LiSr₄B₃N₆ (space group No. 229); DFT-HSE06; theoretical band gap 3.22 eV
In4NP2As (space group P-4m2); DFT-PBEsol; bulk elastic modulus 74 GPa
ZnCdGa₄O₈ (space group No. 12), under +2.4% shear between [001] and [010]; evGW0@r2SCAN; theoretical smallest valence-to-conduction band gap at the same k-point 2.960 eV
B4N2AsP (space group Pm), at 4.5 GPa; DFT-HSE06; volume 8.8 Å³/atom
Ba₃Sr (space group No. 225); DFT-r2SCAN; DOS within ~0.2 eV of E_F 1.470 states/eV per atom; mean carrier speed at the Fermi energy 2.633 10⁵ m/s; ħω_p (directional average) 2.465 eV; product of resistivity and electron mean free path, averaged over directions 27.65 10⁻¹⁶ Ω m²
Cu2CaSiS3Se (space group Cm); DFT-HSE06; theoretical band gap 2.69 eV
V2IrRh5 (space group I4/mmm); PET-OMAD-S (machine-learned potential); bulk elastic modulus 277 GPa
InGa4BP6 (space group P3m1); GFN1-xTB (tight binding); bulk elastic modulus 79 GPa
SiBr₃ (space group No. 148); HSE06+D3; volume 36.7 Å³/atom; vs experimental value: SiBr3 (C2/m): volume 33.76 Å³/atom (173 K, diffraction)
RbLi₂Sb (space group No. 166); DFT (LDA); CBM effective mass 0.17 m₀
Sr3STe2 (space group P-3m1); GLLB-SC; theoretical band gap 3.48 eV
CdPbTeO₆ (space group No. 149), constrained to the CdSnTeO₆ lattice; DFT-HSE06; average nearest-neighbor distance 1.983 Å; mean bond length between the Pb site and its 6 nearest neighbours 2.124 Å
cubic CdS (space group No. 216); DFT-HSE06; theoretical band gap 2.14 eV; vs experimental value: band gap 2.5 eV (cubic, 298 K)
LiCo₂GaO₄ (space group No. 121); SCAN+rVV10 (remark: doubtful: it includes the strain energy of another functional's geometry); E_f -1.74 eV/atom
Heusler HfRu₂Sn (space group No. 225); DFT-PBEsol; volume 16.1 Å³/atom
Cd2Be2S3Se (space group Pmm2); DFT-HSE06; theoretical smallest valence-to-conduction band gap at the same k-point 2.791 eV